DFT results

MoPt2-type Pt$_{2}$V, (010) in-plane biaxial strain of -0.75% / r²SCAN+SOC / volume 14.3 Å³/atom; vs measured: unstrained Pt2V (Immm): volume 14.39 Å³/atom (diffraction)
wolframite-type NiO$_{4}$W, (010) in-plane biaxial strain of +0.75% / HSE06 (remark: not the ground state) / volume 10.8 Å³/atom; vs measured: unstrained NiO4W (P2/c): volume 10.65 Å³/atom (diffraction)